DFT results

beta-N4Si3 by LDA => density ρ 3.222 g cm⁻³, average nearest-neighbor distance ⟨d_NN⟩ 1.728 Å, unit-cell edge length a 7.590 Å, cell length c 2.898 Å, average distance from the Si site to its 4 nearest neighbors 1.731 Å; vs measured: density 3.2 g/cm³ (β, whisker), a = 7.607, c = 2.911 Å
AgAsNF [R3m] by PBE+D3(BJ) => density ρ 6.640 g cm⁻³, average nearest-neighbor distance ⟨d_NN⟩ 2.223 Å, unit-cell edge length a 3.054 Å, cell length c 20.05 Å, average distance from the Ag site to its 3 nearest neighbors 2.410 Å
ordered In0.5Al0.5GaSe3 [Cm] by GGA-PBEsol => density ρ 5.382 g cm⁻³, average nearest-neighbor distance ⟨d_NN⟩ 2.463 Å, unit-cell edge length a 16.51 Å, unit-cell parameter b 3.865 Å, cell length c 7.462 Å, interaxial angle β in the conventional cell 101.9 °
AlCo [Imma] by GGA-PBE => density ρ 5.870 g cm⁻³, average nearest-neighbor distance ⟨d_NN⟩ 2.463 Å, unit-cell edge length a 5.155 Å, unit-cell parameter b 7.658 Å, cell length c 4.925 Å; vs measured: AlCo (B2, Pm-3m): density 6.14 g/cm³ (from lattice parameters)
B2Co3Pd [Fmm2], spins alternating (100) planes by GGA-PBEsol => density ρ 9.205 g cm⁻³, average nearest-neighbor distance ⟨d_NN⟩ 2.135 Å
GeO4Zr [P-4m2] by GGA-PBE => density ρ 5.719 g cm⁻³, average nearest-neighbor distance ⟨d_NN⟩ 1.963 Å, unit-cell edge length a 3.468 Å, cell length c 5.502 Å, average distance from the Ge site to its 4 nearest neighbors 1.933 Å
CGeSn2 [P-4m2] by GGA-PBE => density ρ 5.944 g cm⁻³, average nearest-neighbor distance ⟨d_NN⟩ 2.381 Å, unit-cell edge length a 3.956 Å, cell length c 5.748 Å, average distance from the Sn site to its 2 nearest neighbors 2.309 Å
PdNiSn2 [Pmn21] by GGA-PBEsol => density ρ 9.431 g cm⁻³, average nearest-neighbor distance ⟨d_NN⟩ 2.587 Å, unit-cell edge length a 3.852 Å, unit-cell parameter b 6.007 Å, cell length c 6.125 Å, average distance from the Sn site to its 8 nearest neighbors 2.804 Å
Hg2S5SnZn2 [Imm2] by r²SCAN => density ρ 5.648 g cm⁻³, average nearest-neighbor distance ⟨d_NN⟩ 2.434 Å, unit-cell edge length a 3.976 Å, unit-cell parameter b 22.38 Å, cell length c 5.360 Å, average distance from the Sn site to its 4 nearest neighbors 2.749 Å
Ce2NAs [P3m1] by GGA-PBEsol => density ρ 6.129 g cm⁻³, average nearest-neighbor distance ⟨d_NN⟩ 2.441 Å, unit-cell edge length a 3.970 Å, cell length c 7.328 Å, Ce-site bond distance averaged over the first neighbor shell 2.355 Å
chalcopyrite GeMgP2 by GGA-PBEsol => density ρ 3.010 g cm⁻³, average nearest-neighbor distance ⟨d_NN⟩ 2.380 Å, unit-cell edge length a 5.767 Å, cell length c 10.54 Å, average distance from the Mg site to its 4 nearest neighbors 2.535 Å; vs measured: GeMgP2 (sphalerite, F-43m): density 2.92 g/cm³ (298 K, X-ray)
I4PbZn [P3m1] by PBE+D3(BJ) => density ρ 5.997 g cm⁻³, average nearest-neighbor distance ⟨d_NN⟩ 3.048 Å, unit-cell edge length a 4.223 Å, cell length c 13.99 Å, average distance from the Zn site to its 6 nearest neighbors 2.898 Å
CaI2O2Zr [P4mm] by PBE+D3(BJ) => density ρ 5.255 g cm⁻³, average nearest-neighbor distance ⟨d_NN⟩ 2.522 Å, unit-cell edge length a 3.806 Å, cell length c 9.098 Å, average distance from the Ca site to its 4 nearest neighbors 2.362 Å
ordered Mg0.5Cd0.25Zn0.25Se [Pm] by GGA-PBEsol => density ρ 4.385 g cm⁻³, average nearest-neighbor distance ⟨d_NN⟩ 2.513 Å, unit-cell edge length a 7.215 Å, unit-cell parameter b 4.170 Å, cell length c 7.244 Å, interaxial angle β in the conventional cell 109.6 °
Ag3Au3Sn2 [Pm] by GGA-PBEsol => density ρ 13.05 g cm⁻³, average nearest-neighbor distance ⟨d_NN⟩ 2.894 Å, unit-cell edge length a 5.112 Å, unit-cell parameter b 4.847 Å, cell length c 5.914 Å, interaxial angle β in the conventional cell 90.04 °
cubic SrZrO3 [Pm-3m] by GGA-PBE => density ρ 5.178 g cm⁻³, average nearest-neighbor distance ⟨d_NN⟩ 2.260 Å, unit-cell edge length a 4.174 Å, average distance from the Zr site to its 6 nearest neighbors 2.087 Å; vs measured: density 5.48 g/cm³ (cubic, theoretical (X-ray) density), a = 4.154 Å (cubic perovskite, high-temperature phase, stable above 1360 K)
B2 NiZn, -2.4% uniaxial strain along [001] by GGA-PBE => density ρ 8.562 g cm⁻³, average nearest-neighbor distance ⟨d_NN⟩ 2.501 Å, d_min(Ni–first shell) 2.501 Å, d_max from Ni to its first coordination shell 2.501 Å
ordered In0.5Al0.5P0.75Sb0.25 [Cmm2] by GGA-PBEsol => density ρ 4.170 g cm⁻³, average nearest-neighbor distance ⟨d_NN⟩ 2.470 Å, unit-cell edge length a 8.204 Å, unit-cell parameter b 8.292 Å, cell length c 5.834 Å, average distance from the Al site to its 4 nearest neighbors 2.459 Å
OsRu3Sb8 [C2/m] by GGA-PBEsol => density ρ 9.632 g cm⁻³, average nearest-neighbor distance ⟨d_NN⟩ 2.619 Å, unit-cell edge length a 11.91 Å, unit-cell parameter b 6.367 Å, cell length c 6.672 Å, interaxial angle β in the conventional cell 90.03 °
Ni3SSe2 [Cmcm] by GGA-PBE => density ρ 5.807 g cm⁻³, average nearest-neighbor distance ⟨d_NN⟩ 2.232 Å, unit-cell edge length a 3.733 Å, unit-cell parameter b 6.563 Å, cell length c 17.09 Å, Ni-site bond distance averaged over the first neighbor shell 2.267 Å
rock-salt AlAs [Fm-3m] by r²SCAN => density ρ 4.652 g cm⁻³, average nearest-neighbor distance ⟨d_NN⟩ 2.630 Å, unit-cell edge length a 5.260 Å, closest interatomic contact involving aluminum 2.630 Å; vs measured: AlAs (zincblende, F-43m): density 3.76 g/cm³
CaIn3NaP4 [P-43m] by GGA-PBE => density ρ 3.624 g cm⁻³, average nearest-neighbor distance ⟨d_NN⟩ 2.674 Å, unit-cell edge length a 6.244 Å, average distance from the Ca site to its 4 nearest neighbors 2.758 Å
BiNbO4 [Cmmm] by GGA-PBEsol => density ρ 7.228 g cm⁻³, average nearest-neighbor distance ⟨d_NN⟩ 2.035 Å, unit-cell edge length a 7.180 Å, unit-cell parameter b 7.270 Å, cell length c 3.221 Å, average distance from the Nb site to its 6 nearest neighbors 2.010 Å; vs measured: BiNbO4 (phase not stated): density 7.297 g/cm³ (from XRD lattice parameters)
Cl3Cu2 [R-3c] by LDA => density ρ 4.573 g cm⁻³, average nearest-neighbor distance ⟨d_NN⟩ 2.365 Å, unit-cell edge length a 5.984 Å, cell length c 16.40 Å, average distance from the Cu site to its 6 nearest neighbors 2.408 Å